* Ag4Cu (C2/m): EAM (force field) atomic volume 16.2 Å^3/atom
* Ga2Al2BAs5 (R3m), neutral V_Ga (site 2 of 2), 40-atom cell, from the pure elements: PBEsol (remark: doubtful) E_form 2.66 eV
* In4AlP3Sb2 (Imm2): HSE06 unit cell dimension a 4.277 angstrom, lattice parameter b 4.305 angstrom, unit cell dimension c 30.39 angstrom, calculated density 4.884 g cm⁻³, average nearest-neighbor distance ⟨dNN⟩ 2.599 angstrom, Al–neighbour distance averaged over the 4 closest atoms 2.553 angstrom
* CaNbRh2(110) slab (P4/mmm), 8.9 Å film: rVV10 DOS within ~0.2 eV of EF 0.847 states/eV per atom
* Mg3Y3CuZnAl (P-6), neutral Al_Mg, 27-atom cell, from the pure elements: PBEsol E_form -0.62 eV
* MgCdZnSe3 (P3m1), I_Se (next to 1 Cd and 3 Mg), 1 in 12: HSE06 (remark: doubtful: it includes the strain energy of another functional's geometry) substitution energy 2.10 eV
* NiBiF5 (C2/c), Sn substituting for Bi, 1 in 4: PBEsol (remark: not the ground state) theoretical gap between the highest occupied and lowest unoccupied levels 0.566 eV
* YTaN2O(100) slab (Pnma), 8.5 Å film: PBEsol theoretical band gap 1.46 eV; vs observed: bulk YTaN2O (alloy, Pnma): band gap = 2.1 eV (diffuse reflectance)
* ScRhCoIn (F-43m): PBEsol theoretical band gap 0.00 eV
* Zr3Cr2N5(100) slab (C2/m), 4.4 Å film: HSE12s theoretical band gap 0.00 eV
* Ca3AgIn2 (P4/mmm), (110) surface, 10.5 Å film: rev-vdW-DF2 work function φ 3.23 eV
* stishovite (silica) (P4_2/mnm): MACE-MPA-0 (machine-learned potential) atomic volume 8.1 Å^3/atom; vs observed: volume = 7.77 Å³/atom (diffraction)
* CrW7B8 (C2): SevenNet-0 (machine-learned potential) highest Γ-point phonon frequency of the simulation cell 550.7 cm^-1, mixing energy relative to CrB and WB in the I41/amd structure 7.658 meV atom⁻¹
* CaYAuGe (F-43m), Al_Ge, 1 in 8: r2SCAN DOS within ~0.4 eV of EF 0.292 states/eV per atom
* NaSnF2Cl(110) slab (P2_1/m), 10.0 Å film: HSE06 ionisation energy 6.56 eV
* MgSc2Zr (P4/mmm): HSE06 DOS within ~0.4 eV of EF 0.751 states/eV per atom
* Sr7Pd2Ag2 (Imm2), neutral Ag_Sr (next to 3 Ag), 33-atom cell: PBEsol DOS within ~0.4 eV of EF 0.565 states/eV per atom
* InAl2NAs2 (Cm): r2SCAN DOS within ~0.4 eV of EF 0.051 states/eV per atom
* In5GaP5As (P3m1), Sb substituting for P (site 4 of 5), 1 in 20: HSE06 substitution energy 0.70 eV
* BrCl (Cmcm): HSE06+D3(BJ) theoretical largest gap near EF 3.039 eV, theoretical gap between the highest occupied and lowest unoccupied levels 3.039 eV
* V2Nb3Ta2C7 (R3m): SevenNet-0 (machine-learned potential) Hill shear modulus 97.86 GPa, VRH Young's modulus 264.9 GPa, c11 444.1 GPa, c12 239.8 GPa, c13 241.7 GPa, c33 385.2 GPa
* RhCu3 (I4/mmm), Ag_Cu (site 1 of 2), 1 in 24: HISS DOS within ~0.4 eV of EF 0.270 states/eV per atom
* SrCuBiS3(010) slab (P2_1/m), 5.9 Å film: r2SCAN ionisation energy 4.40 eV
* ScIn2GaAl3N7 (Cm): PBEsol electron band mass 0.24 m₀
* NbNi (P4/mmm): HISS+SOC theoretical band gap 0.00 eV
* gamma-TiAl (P4/mmm), As substituting for Al, 6.25% As: r2SCAN unit cell dimension a 2.810 angstrom, unit cell dimension c 4.051 angstrom, mean dopant–neighbour distance over the 12 closest atoms 2.822 angstrom, change in average atomic volume -0.423 %
* SrRh2Ga2(100) slab (P4/nmm), 6.5 Å film: PBEsol DOS within ~0.2 eV of EF 0.469 states/eV per atom
* Mg4YAg (Pmma), Ca substituting for Mg (next to 2 Ag, 8 Mg and 2 Y), 1 in 16: r²SCAN+D3(BJ)-ATM DOS within ~0.4 eV of EF 0.489 states/eV per atom
* Co5Pd3(11-20) slab (P3m1), 3.9 Å film: r2SCAN work function φ 4.56 eV
* Sc2CrH6 (Fm-3m), (111) surface, 15.0 Å film: LDA E_vac − E_CBM 2.74 eV
* Ba2ZnSn (Fm-3m), Ca_Ba, 1 in 16: r2SCAN substitution energy 0.13 eV
* WO3 (tungsten trioxide) (P-42_1m), Zn_W, 1 in 8: SCAN+rVV10 total spin moment per cell 4 Bohr magnetons, largest on-site spin moment 1.073 Bohr magnetons